First-principles data

With PET-OMat-S (machine-learned potential), we obtain for FeCu2Zn4 (I4/mmm) a lowest optical-branch frequency at the BZ center (negative for an imaginary mode) of 64.31 1/cm.
Calculations on the barium zirconium lead oxide Ba₂ZrPbO₆ (No. 225) (+1% axial strain in the [111] direction) with GGA-PBEsol yield a lowest optical-branch frequency at the BZ center (negative for an imaginary mode) of -104.0 1/cm, an orientationally averaged electronic relative permittivity ε_r,∞ of 5.231, a n_∞ (orientational average) of 2.287 and a Δn (n_e − n_o) of 0.010.
With GGA-PBEsol, we obtain for wurtzite cadmium(II) selenide a lowest optical-branch frequency at the BZ center (negative for an imaginary mode) of 32.97 1/cm.
With HISS, we obtain for intermetallic MgScZnNi (No. 216) a lowest optical-branch frequency at the BZ center (negative for an imaginary mode) of 87.62 1/cm.
With GGA-PBEsol, we obtain for Cu₂Sn₂AsBiSb₂ (No. 5) a lowest optical-branch frequency at the BZ center (negative for an imaginary mode) of 35.63 1/cm.
Calculations on Nb6Pt3CuNi2 (C2/m) (at 5 GPa) with r²SCAN yield a lowest optical-branch frequency at the BZ center (negative for an imaginary mode) of 89.64 1/cm.
With GGA-PBEsol, we obtain for Cd4SSeTe2 (R-3m) (at 1.5 GPa) a lowest optical-branch frequency at the BZ center (negative for an imaginary mode) of 43.34 1/cm.
With GGA-PBEsol, we obtain for zircon-type yttrium vanadate a lowest optical-branch frequency at the BZ center (negative for an imaginary mode) of 87.86 1/cm, a directionally averaged lattice thermal conductivity κ_L at 300 K of 8.580 W/(m K), a basal-plane (⊥ c) lattice thermal conductivity at T = 300 K of 7.553 W/(m K), a lattice thermal conductivity parallel to c (300 K) of 10.63 W/(m K) and a mean κ_lat of the monoisotopic crystal at T = 300 K of 8.588 W/(m K). In the lab, YVO4 (I41/amd) shows a thermal conductivity of 9.5 W/(m K) (single crystal, along c, undoped, approximate literature average) and a thermal conductivity of 8.9 W/(m K) (in the basal plane, 295 K, quasi-one-dimensional flash method).
Calculations on sulfuryl dichloride (SO₂Cl₂) (No. 43) with vdW-DF-cx yield a lowest optical-branch frequency at the BZ center (negative for an imaginary mode) of -26.02 1/cm.
With r²SCAN, we obtain for the scandium indium nitride Sc₃In₂N₅ (No. 12) a lowest optical-branch frequency at the BZ center (negative for an imaginary mode) of 117.3 1/cm, a directionally averaged lattice thermal conductivity κ_L at 300 K of 11.48 W/(m K) and a mean κ_lat of the monoisotopic crystal at T = 300 K of 11.49 W/(m K).
With r²SCAN, we obtain for InAl3P3As (Pm) (on the lattice of GaAl3P3As) a lowest optical-branch frequency at the BZ center (negative for an imaginary mode) of 57.88 1/cm.
Calculations on Ti₂Hf₂CN₃ (No. 65) with GGA-PBEsol yield a lowest optical-branch frequency at the BZ center (negative for an imaginary mode) of 83.08 1/cm.
Calculations on intermetallic TaRh₂Zn (No. 123) with vdW-DF2 yield a lowest optical-branch frequency at the BZ center (negative for an imaginary mode) of 86.46 1/cm.
With GGA-PBEsol, we obtain for the sodium lithium magnesium telluride NaLiMgTe₂ (No. 156) a lowest optical-branch frequency at the BZ center (negative for an imaginary mode) of 57.51 1/cm, an orientationally averaged electronic relative permittivity ε_r,∞ of 5.509 and a n_∞ (orientational average) of 2.347.
Calculations on Ta2RuN (P-6m2) with HSE06 yield a lowest optical-branch frequency at the BZ center (negative for an imaginary mode) of -155.7 1/cm.
With GGA-PBEsol, we obtain for Nb5Cu (Cmmm) a lowest optical-branch frequency at the BZ center (negative for an imaginary mode) of 111.1 1/cm.
Calculations on Fe3Sn2Pb (P-6m2) with GGA-PBEsol yield a lowest optical-branch frequency at the BZ center (negative for an imaginary mode) of 78.70 1/cm.
With PET-OMat-S (machine-learned potential), we obtain for NbWSiP (Imm2) a lowest optical-branch frequency at the BZ center (negative for an imaginary mode) of 158.1 1/cm.
Calculations on RbK5P2 (P3m1) (-1.5% biaxial strain in the (0001) plane) with PET-OMat-S+D3(BJ) (machine-learned potential) yield a lowest optical-branch frequency at the BZ center (negative for an imaginary mode) of 54.01 1/cm.
Calculations on LuH₂S₂Cl (No. 11) with r²SCAN yield a lowest optical-branch frequency at the BZ center (negative for an imaginary mode) of 66.74 1/cm.
With rVV10, we obtain for boron nitride (BN) (No. 187) (-3% axial strain in the [11̄00] direction) a lowest optical-branch frequency at the BZ center (negative for an imaginary mode) of 40.37 1/cm.
Calculations on Co₄W₂NbZrTa₄ (No. 38) (+1.5% isotropic strain within the (001) plane) with r²SCAN yield a lowest optical-branch frequency at the BZ center (negative for an imaginary mode) of 75.39 1/cm.
With PET-OMat-S (machine-learned potential), we obtain for intermetallic PdNi₅ (No. 65) a lowest optical-branch frequency at the BZ center (negative for an imaginary mode) of 148.5 1/cm.
With GGA-PBEsol, we obtain for YHfB4 (Immm) a lowest optical-branch frequency at the BZ center (negative for an imaginary mode) of 178.2 1/cm, an electron-phonon coupling constant λ of 0.250 and an electron mean free path (EMFP) at 300 K of 17.01 nm.